Computed values

With DFT (r2SCAN), we obtain for BaTaNbO6 in Cm (+1.5% uniaxial strain along [001]) a longest distance from Ba to its first shell of neighbours of 2.740 Å and a mean transverse strain of -0.234 %.
As measured, unstrained ZnO (P63mc) has a volume of 11.80 Å³/atom (diffraction). Calculations on ZnO in F-43m (-1.2% uniaxial strain along [001]) with DFT (LDA) yield a volume of 11.3 Å³/atom.